Q: What does r²SCAN give for BaZrP2 (space group R-3m)?
A: The DOS within ~0.2 eV of E_F is 0.131 states/eV per atom.

Q: What does GGA-PBEsol give for GaAl6P4As3 (space group R3m) (under biaxial strain of -2% in the (11-20) plane)?
A: The (11-20) out-of-plane strain is 1.383 %.

Task: estimate the r²SCAN result for gamma''-NbNi3 (space group I4/mmm) (uniaxial strain ∥ [001]: -1%) (remark: without LO-TO splitting).
Answer: maximum zone-center phonon frequency (no LO-TO splitting) 246 cm⁻¹

Q: What does GGA-PBEsol give for WMo2Cr (space group F-43m) ((001) in-plane biaxial strain of -2.25%, no out-of-plane cell relaxation)?
A: The energy relative to the unstrained structure is 33.69 meV/atom and the average in-plane stress (tensile positive) is -17.19 GPa.

Task: estimate the TPSS result for Ca2RhZn3 (space group R-3m).
Answer: calculated energy gap 0.0 eV

Q: What does GGA-PBEsol give for Sc2ZrN (space group Immm)?
A: The lowest optical-branch frequency at the BZ center (negative for an imaginary mode) is 165.8 cm⁻¹.

Task: estimate the r²SCAN result for AcZn2VN4 (space group I-42m).
Answer: hole conductivity effective mass (directional harmonic mean) 0.696 m0

Q: What does AM05 give for LiSr2AgO4 (space group P4/mmm)?
A: The calculated energy gap is 0.5 eV.

Task: estimate the GGA-PBEsol result for Al6WO12 (space group R-3) (at 6 GPa).
Answer: static k value 19

Q: What does LDA give for Hf3MoC2Si2 (space group P3m1)?
A: The DOS within ~0.2 eV of E_F is 0.339 states/eV per atom.

Task: estimate the LDA+SOC result for Th2As2Se (space group P-3m1).
Answer: lowest optical-branch frequency at the BZ center (negative for an imaginary mode) 65.35 cm⁻¹

Task: estimate the MS-PBEl result for ordered W0.5Mo0.5Si1.75Ge0.25 (space group I4mm).
Answer: DOS within ~0.4 eV of E_F 0.123 states/eV per atom

Q: What does HSEsol give for cubic SrTiO3 (space group Pm-3m)?
A: The atomic volume is 12 Å³ per atom.
Experiment gives SrTiO3 (Pm-3m) a volume of 11.85 Å³/atom (diffraction).

Q: What does GGA-PBEsol give for NaSrP (space group F-43m)?
A: The lowest optical-branch frequency at the BZ center (negative for an imaginary mode) is 164.9 cm⁻¹, the direction-averaged optical dielectric constant is 6.103, the directionally averaged lattice thermal conductivity κ_L at 300 K is 5.095 W m⁻¹ K⁻¹, the average lattice thermal conductivity of the isotopically pure crystal at 300 K is 5.104 W m⁻¹ K⁻¹, the directionally averaged long-wavelength refractive index is 2.470 and the optical birefringence (extraordinary minus ordinary) is 0.000.

Q: What does GGA-PBEsol give for Sc2Zr2O7 (space group Fd-3m)?
A: The ν_H is 0.298, the polycrystalline longitudinal sound velocity is 7.625 km s⁻¹, the shear sound speed (polycrystalline) is 4.091 km s⁻¹ and the Debye temperature derived from elastic moduli is 596.2 K.

Task: estimate the OFR2 result for Al2Se2Te (space group I41md) (at 8 GPa).
Answer: calculated direct band gap 2.090 eV

Task: estimate the AM05 result for ordered Y2Sc0.5Al0.5N3 (space group C2/m) (remark: doubtful: the gap is so narrow that the bands may be inverted).
Answer: hole conductivity effective mass (directional harmonic mean) 0.391 m0

Q: What does r²SCAN give for AlIrF6 (space group R-3)?
A: The Debye temperature derived from elastic moduli is 390.7 K.

Task: estimate the HSE result for half-Heusler ZrRuTe (uniaxial strain ∥ [111]: +2.4%).
Answer: calculated direct band gap 1.756 eV, energy relative to the unstrained structure 6.274 meV/atom and longitudinal stress in uniaxial tension (+) or compression (−) 4.161 GPa

Q: What does r2SCAN+rVV10 give for HgZn5S6 (space group P3m1) (remark: doubtful: it includes the strain energy of another functional's geometry)?
A: The heat of formation is -0.9 eV per atom.

Task: estimate the r2SCAN+rVV10 result for Sc4Te3 (space group R-3m) (constrained to the Sc4Se3 lattice).
Answer: lowest optical-branch frequency at the BZ center (negative for an imaginary mode) 82.44 cm⁻¹

Q: What does HSE06+BSE give for CaCO3 (space group C2/m)?
A: The E_b^exc of the direct-exciton ground state is 2.161 eV and the refractive index at 589 nm including excitonic effects is 1.747.
Experiment gives CaCO3 (calcite) a refractive index of 1.658 (at 589 nm, one index of a birefringent crystal).

Q: What does rVV10 give for At2Br (space group C2)?
A: The heat of formation is -0.4 eV per atom.

Q: What does WC give for PdNi2Al (space group P4/mmm) (-1.5% uniaxial strain along [001], other dimensions held)?
A: The DOS within ~0.2 eV of E_F is 1.015 states/eV per atom, the mean Fermi velocity ⟨v_F⟩ is 2.460 10⁵ m/s, the spin polarization near E_F is -20.09 % and the largest single-site spin moment (m_max) is 0.193 μB.